Crystal & Space group & Theory & Average volume per atom [Å³ per atom] & lab value \\
\hline
Li$_4$H(NH$_2$)$_3$ & P1 & HSE06 & 8.4 & - \\
CsAsBr$_6$ & R$\bar{3}$ & r2SCAN & 34.0 & - \\
Mg4Sb2S & R3m & r2SCAN & 25.7 & - \\
thallium gold iodide (TlAuI$_2$) & I4/mcm & r2SCAN+rVV10 & 36.3 & - \\
uranium cobalt arsenide (UCoAs$_2$) & P4/nmm & r2SCAN & 18.1 & volume = 17.95 Å³/atom (diffraction) \\
barium cerium zinc sulfide (BaCe$_2$ZnS$_5$) & I4/mcm & r2SCAN & 23.8 & volume = 23.74 Å³/atom (diffraction) \\
lithium aluminum silicide (Li$_{15}$Al$_2$Si$_3$) & R3m & PBE & 15.3 & - \\
NaFe2OF5 & Imm2 & PBE+U & 13.2 & - \\